Calculated properties

With GLLB-SC, we obtain for cubic Br<sub>6</sub>PTl<sub>3</sub> in Fm-3m (at a pressure of 0.5 GPa) a calculated band gap of 1.08 eV. Calculations on trigonal S<sub>7</sub>SeSnW<sub>3</sub> in P3m1 with HSE06@PBE yield a calculated band gap of 0.53 eV. With PBE, we obtain for monoclinic zinc metastannate in C2/m a calculated band gap of 0.63 eV. When ZnSnO3 (R-3) is measured, the optical gap is 3.7 eV (at an unstated temperature, by optical absorption). With GW (G₀W₀@PBE), we obtain for trigonal Ga<sub>3</sub>InS<sub>3</sub>Se in P3m1 ((0001) in-plane biaxial strain of +1.6%) a calculated band gap of 1.62 eV. Calculations on cubic perovskite barium titanate ((111) in-plane biaxial strain of -3%) with HSE06 yield a calculated band gap of 3.02 eV. When unstrained BaTiO3 (Pm-3m) is measured, the band gap is 3.41 eV (thermal gap from high-temperature equilibrium conductivity (above 600 C), conductivity minimum vs PO2). Calculations on 3C-silicon carbide (+2.4% axial strain in the [001] direction) with PBE0 yield a calculated band gap of 2.90 eV. As measured, unstrained SiC (cubic, F-43m) has a band gap of 2.39 eV (300 K). Calculations on wurtzite aluminum antimonide with PBE0 yield a calculated band gap of 2.17 eV. In experiments on AlSb (zincblende, F-43m), the band gap is 1.63 eV. With PBE0, we obtain for h-BN in P63/mmc a calculated band gap of 5.54 eV. In experiments on it, the band gap is 6.0 eV (hexagonal, direct). With r2SCAN0, we obtain for rhombohedral La<sub>2</sub>O<sub>6</sub>SrTi in R32 a calculated band gap of 4.58 eV. Calculations on trigonal Ge<sub>2</sub>Pd<sub>5</sub>Ru<sub>2</sub>Si<sub>2</sub> in P3m1 (lattice fixed to that of Ru<sub>2</sub>Ni<sub>5</sub>Ge<sub>2</sub>Si<sub>2</sub>) with WC yield a calculated band gap of 0.00 eV. Calculations on IrCoSi2 in Pmc21 with PBE yield a calculated band gap of 0.00 eV. With PBEsol, we obtain for monoclinic C<sub>2</sub>Si<sub>3</sub> in C2/m a calculated band gap of 0.00 eV. Calculations on tetragonal BaO<sub>9</sub>Sn<sub>3</sub>Sr<sub>2</sub> in P4/mmm ((001) in-plane biaxial strain of -3%) with HSE06@PBE yield a calculated band gap of 3.52 eV. With mBJ, we obtain for beta-Zn2V2O7 in C2/m a calculated band gap of 2.98 eV. Calculations on MgGeO2 in Amm2 with PBE yield a calculated band gap of 1.03 eV. With HSEsol, we obtain for hexagonal Cl<sub>2</sub>IK<sub>3</sub> in P-6m2 (at a pressure of 8 GPa) a calculated band gap of 4.38 eV. Calculations on orthorhombic MgN<sub>2</sub>Zr in Ima2 with HSE06@PBE yield a calculated band gap of 1.18 eV. Calculations on trigonal MoN<sub>2</sub>W in P-3m1 ((10-10) in-plane biaxial strain of +1.6%) with WC yield a calculated band gap of 0.00 eV. With HSE06@PBE, we obtain for monoclinic Al<sub>3</sub>As<sub>3</sub>Ga<sub>2</sub>P<sub>2</sub> in Cm a calculated band gap of 2.09 eV. Calculations on monoclinic CdPbTe<sub>2</sub> in C2/m ((001) in-plane biaxial strain of -1.5%) with PBEsol yield a calculated band gap of 0.00 eV. Calculations on monoclinic HfNW in Cm with LDA yield a calculated band gap of 0.00 eV. With PBEsol, we obtain for HfTiGe2 in Pmma (+3.6% biaxial strain in the (001) plane) a calculated band gap of 0.00 eV. Calculations on alpha-NaOH in Cmcm (at 6 GPa) with HSE06@PBE yield a calculated band gap of 5.61 eV. With HSE06, we obtain for tetragonal hafnium titanate in I-4m2 (at a pressure of 2.5 GPa) a calculated band gap of 3.80 eV. Measurements on HfTiO4 (orthorhombic, Pbcn) find an optical gap of 3.42 eV (film, annealed, indirect allowed transition, XPS Hf:Ti 0.38:0.62, optical absorption). Calculations on monoclinic GeHf<sub>2</sub>N<sub>4</sub> in P2<sub>1</sub>/m (at a pressure of 5 GPa) with HSE06@PBE yield a calculated band gap of 2.78 eV. Calculations on CdZn3O4 in P3m1 with HSE06@PBE yield a calculated band gap of 1.73 eV. As measured, CdZn3O4 (alloy, P63mc) has a band gap of 2.46 eV (film, near-band-edge luminescence). Calculations on InGa2Sb3 in P3m1 with PBEsol yield a calculated band gap of 0.00 eV. Calculations on cubic Ge<sub>5</sub>N<sub>8</sub>Si in F-43m with PBE yield a calculated band gap of 1.92 eV. Calculations on TiN in P63/mmc (-2% uniaxial strain along [11-20]) with PBEsol yield a calculated band gap of 0.00 eV. When unstrained TiN (phase not stated) is measured, the band gap is 0 eV (metallic, no gap). With GW (G₀W₀@LDA), we obtain for trigonal Ge<sub>2</sub>Si in P3m1 a calculated band gap of 0.71 eV. With HSE06@PBE, we obtain for trigonal ClPZr in P3m1 (biaxially strained by +1.6% in the (0001) plane, cell otherwise fixed) a calculated band gap of 2.64 eV. With GW (G₀W₀@LDA), we obtain for trigonal HfS<sub>4</sub>Zr in P-3m1 a calculated band gap of 1.61 eV.